zinc-blende GaAs (space group F-43m)
functional: revPBE+D3
lattice parameter along the a axis: 5.650 Å
observed: a = 5.65 Å (300 K)

bowieite (rhodium(III) sulfide)
functional: MS2
lattice parameter along the a axis: 8.507 Å
unit-cell parameter b: 6.004 Å
unit-cell edge length c: 6.171 Å
observed: a = 8.462, b = 5.985, c = 6.138 Å (diffraction, on the paper's own axes)